Computed values

Crystal; Space group; System; measured; Functional; Remark; Volume [Å³/atom]
Ag₅LaBa₂S₆; C2/m; under biaxial strain of -1.2% in the (001) plane; unstrained Ag5LaBa2S6 (C2/m): volume 23.47 Å³/atom (diffraction); CHGNet 0.3.0 (machine-learned potential); -; 24.3
NbZrSr₂O₆; P4/mmm; 4 GPa; -; revPBE; -; 13.9
AlY₃N₄; P4̄3m; -; -; RPBE; -; 16.5
MgZnSSe; P3m1; -; -; DFT (r2SCAN); -; 22.7
ZnPtZr₆; Pm3̄; -; -; DFT (PBEsol); -; 19.7
PbSb2Te4; R-3m; +3% biaxial strain in the (0001) plane; -; DFT-LDA; -; 32.4
LiScBi2O7; C2; -; -; SevenNet-0 (machine-learned potential); -; 14.1
ordered Hf₀.₇₅Zr₀.₂₅S₂; C2/m; -0.8% strain applied along the [001] axis; -; PET-OMat-S+D3(BJ) (machine-learned potential); -; 21.5
NaK₂As; P6₃/mmc; -; -; PET-MAD-S 1.6 (machine-learned potential); -; 32.3
BiNaO₂; P4mm; -; BiNaO2 (C2/c): volume 15.60 Å³/atom (diffraction); MACE-MPA-0 (machine-learned potential); -; 16.6
CaF2-type NiSi₂; -; -; volume 13.17 Å³/atom (diffraction); GFN1-xTB (tight binding); -; 15.0
Y2SiGeO7; Cm; -; -; DFT (r2SCAN); -; 13.6
In; Pm3̄m; -; In (I4/mmm): volume 26.14 Å³/atom (diffraction); DFT (PBE); doubtful; 29.7
ZnCuMg₂O₄; R3m; -; -; DFT (PBE); -; 9.8
Zn₇S₄Se₃; R3m; under biaxial strain of -0.8% in the (0001) plane; -; DFT (r2SCAN); -; 20.7
Cu2CdSiO4; P-3m1; -; -; SevenNet-0 (machine-learned potential); -; 12.1
Mg₅CdS₆; Cmm2; -; -; rev-vdW-DF2; -; 20.4
La₂MgS₄; Fd3̄m; 4.5 GPa; -; DFT (PBEsol); -; 25.6
ordered Mg₀.₂₅Cd₀.₂₅Zn₀.₅Te; Cm; under biaxial strain of +0.75% in the (001) plane; -; DFT (PBEsol); -; 30.8
ordered PbS₀.₅Se₀.₅; R3̄m; -; -; DFT (PBE); -; 28.4
ordered CaZr₀.₅Ti₀.₅O₃; I4/m; -; -; rigid-ion Morse (force field); -; 12.3
In6Ga2Se5S3; Pm; -; -; DFT-LDA; -; 26.4
18R-ZnS; R3m; -0.5% uniaxial strain along [0001]; unstrained ZnS (4-layer polytype, P63mc): volume 19.81 Å³/atom (diffraction); DFT (PBEsol); -; 19.2
Sn₃SrBa₂O₉; P3̄m1; -; -; DFT (PBE); -; 14.4